First-principles data

1. hexagonal MnPtGa (P63/mmc): r2SCAN net spin moment 1.36 Bohr magnetons per atom; vs experiment: saturation moment per atom = 0.8767 μB (Ni2In type, powder, 4 K, VSM magnetometry)
2. cesium silver fluoride CsAg2F5 (Cmmm): r2SCAN net spin moment 0.00 Bohr magnetons per atom
3. N2S5O7 (P1): r2SCAN+D4 net spin moment 0.00 Bohr magnetons per atom
4. scandium titanium platinum carbide Sc3Ti2Pt3C (P63/mcm): r2SCAN (remark: the magnetic order is undecided) net spin moment 0.11 Bohr magnetons per atom